Calculated properties

compound & space group & observed & theory & ΔH$_f$ [eV per atom] \\
\hline
PdS$_6$Br$_2$ & P$\bar{1}$, triclinic & - & rev-vdW-DF2 & -0.12 \\
tsumoite (bismuth monotelluride) & - & formation enthalpy -34 kJ/mol (298 K, EMF of concentration cells) & r2SCAN meta-GGA & -0.23 \\
Ba$_2$(BO$_3$)Br & P$\bar{3}$m1, trigonal & - & r2SCAN meta-GGA & -2.96 \\
LiAuF$_2$ & P4$_2$/mcm, tetragonal & - & r2SCAN meta-GGA & -1.86 \\
B4AsP3 & P3m1 & - & r2SCAN meta-GGA & -0.37 \\
CsSc$_2$AsS$_2$ & P$\bar{3}$m1, trigonal & - & r2SCAN meta-GGA & -1.84 \\
TaNbMoSe6 & P1 & - & r²SCAN+rVV10 & -0.88 \\
VMoCl$_4$F$_2$ & C2/m, monoclinic & - & r²SCAN+U & -1.93 \\